At the r2SCAN level, AuCl3 (space group P21/c) shows a cell volume per atom of 27.9 Å³ per atom. When it is measured, the volume is 26.81 Å³/atom (diffraction).

At the MACE-MPA-0 (a learned potential that was trained on PBE), at its own relaxed structure and not DFT's level, UAs2 (space group P4/nmm) shows a cell volume per atom of 21.2 Å³ per atom. Measurements on it find a volume of 21.15 Å³/atom (diffraction).

At the mBJ level, rock-salt MnO (on the r2SCAN+U structure) shows a calculated minimum direct band gap of 3.20 eV.

According to optB88-vdW, LiCu3TiS4 (space group P-43m) has a formation enthalpy of -0.92 eV/atom.

According to HSE06+D3, Rb2CO3 (space group P21/c) has a length of lattice vector a of 5.836 Å, a b of 10.100 Å, a c lattice constant of 7.098 Å and a unit cell parameter beta of 99.02 degrees.

According to B3LYP, perovskite KMgF3 (space group Pm-3m) (remark: without LO-TO splitting) has a highest phonon wavenumber at q = 0 (without LO–TO splitting) of 432 cm^-1. In the lab, KMgF3 (Pm-3m) shows a highest zone-centre phonon of 456.7 cm⁻¹ (single crystal, infrared reflectivity at room temperature).

According to r²SCAN+D3, perovskite EuMnO3 has a length of lattice vector a of 5.401 Å, a b of 7.660 Å and a c lattice constant of 5.389 Å. Measurements on it find a = 5.866, b = 7.448, c = 5.34 Å (diffraction, on the paper's own axes).

According to r²SCAN with independent particles and HSE06's gap, where absorption reaches 1 per μm, ZnSe (on the r2SCAN structure) has a calculated optical energy gap of 2.44 eV. When it is measured, the band gap is 2.58 eV (298 K).

At the r²SCAN+rVV10 level, tiemannite (HgSe) shows a cohesive energy E_coh of 1.95 eV/atom. As measured, it has a cohesive energy of 80 kcal/mol.

At the optB88-vdW level, RuO2 (space group Pa-3) shows a c33 of 469 GPa, a c44 of 162 GPa and a c66 of 162 GPa. In the lab, it shows a C44 of 144 GPa (cubic Pa-3, Brillouin scattering).

At the BLYP level, SrSn2Se4 (space group Fdd2) (remark: it relaxed far from the starting structure) shows a cell volume per atom of 34.8 Å³ per atom. When SrSn2Se4 (Fdd2) is measured, the volume is 28.99 Å³/atom (293 K, diffraction).

According to vdW-DF3-opt2, B2 HfRu (space group Pm-3m) has a formation enthalpy of -0.79 eV/atom. When it is measured, the formation enthalpy is -183.6 kJ/mol (calorimetry).

At the PBE level, CuAl2-type Zr2Ni shows a longitudinal elastic wave velocity of 4.49 km s⁻¹, a S-wave velocity VS of 1.65 km s⁻¹ and a Debye temperature (ΘD) of 206 K. When it is measured, the longitudinal speed of sound is 4.3 km/s (tetragonal CuAl2-type, 300 K, ultrasonic sound velocity), the transverse speed of sound is 1.801 km/s (tetragonal CuAl2-type, 300 K, ultrasonic sound velocity) and the Debye temperature is 198 K (single crystal, from elastic constants, pulse-echo-overlap elastic constants at 4.2 K).

According to LDA, URu2Si2 (space group I4/mmm) has a formation enthalpy of -0.59 eV/atom.

At the SCAN level, KBH4 (space group P42/nmc) shows a calculated minimum direct band gap of 6.53 eV.

At the PBE0 level, orthorhombic PdSe2 shows a formation enthalpy of -0.42 eV/atom.

According to MS2, monoclinic B2S3 has a length of lattice vector a of 4.264 Å, a b of 10.860 Å, a c lattice constant of 19.240 Å and a unit cell parameter beta of 95.48 degrees.

At the SCAN level, orthorhombic BeSiN2 (space group Pna21) shows a formation enthalpy of -1.42 eV/atom.

According to r²SCAN+D4, EuB6 (space group Pm-3m) has a spin magnetic moment μS on the europium atom of 6.72 μ_B.

At the PBE0 level, NiPS3 (space group C2/m) shows a calculated minimum direct band gap of 3.86 eV. In the lab, NiPS3 (C2/m) shows a band gap of 1.8 eV (monoclinic layered, single crystal, spectroscopic ellipsometry).

At the vdW-DF-cx level, spinel CoCr2O4 (space group Fd-3m) shows a net spin moment of 0.00 μ_B/atom. Experimentally, it has a saturation moment per atom of 0.0257 μB (spinel, 4 K).

At the r²SCANh level, CaBi2 (space group Cmcm) shows a Debye temperature (ΘD) of 155 K. In the lab, CaBi2 (Cmcm) shows a Debye temperature of 157 K (orthorhombic ZrSi2 type, single crystal, calorimetric, low-temperature specific heat in 500 Oe).

At the LAK level, o-LuFeO3 (on the r2SCAN+U structure) shows a calculated minimum direct band gap of 2.13 eV. Measurements on LuFeO3 (Pnma) find an optical gap of 2.06 eV (taking the gap as direct, at an unstated temperature, from a Tauc plot of absorbance, on a powder).

At the HSE06+D3 level, alpha-MnAs (space group P63/mmc) shows a spin magnetic moment μS on the manganese atom of 4.12 μ_B and a spin magnetic moment μS on the arsenic atom of 0.24 μ_B. Experiment gives it an ordered moment of 2.7 μB (NiAs type, powder, for Mn, 293 K, magnetic form factor extrapolated to zero scattering vector, neutron diffraction) and an ordered moment of 0.23 μB (NiAs type, for As, induced, antiparallel to Mn moment, neutron diffraction).

At the r²SCAN+D4 level, BaGa2Ge2O8 (space group P21/c) shows a calculated minimum direct band gap of 4.14 eV.

At the r²SCAN0 level, NaB15 (space group Imma) shows a cell volume per atom of 7.8 Å³ per atom. In experiments on it, the volume is 7.92 Å³/atom (diffraction).

At the AM05 level, GdNi (space group Cmcm) (remark: in its own antiferromagnetic order) shows a net spin moment of 0.00 μ_B/atom. As measured, GdNi (Cmcm) has a saturation moment per atom of 3.6 μB (orthorhombic CrB type, earlier magnetization measurement).

According to revPBE+D3, Reuss's bound, as under hydrostatic pressure, hcp Zn (space group P63/mmc) has a bulk modulus B of 84 GPa. When it is measured, the bulk modulus is 59.8 GPa (300 K).

At the r2SCAN level, Ti2SnC MAX phase shows a cell volume per atom of 14.9 Å³ per atom.

According to vdW-DF3-opt2, thiospinel CuRh2S4 has a formation enthalpy of -0.52 eV/atom.

According to rVV10, CuAlTe2 (space group I-42d) has a length of lattice vector a of 6.126 Å and a c lattice constant of 12.185 Å. When it is measured, a = 5.93 Å.

According to SCAN, wurtzite AgI has a formation enthalpy of -0.24 eV/atom. In experiments on it, the formation enthalpy is -61.8 kJ/mol (iodargyrite, 298 K).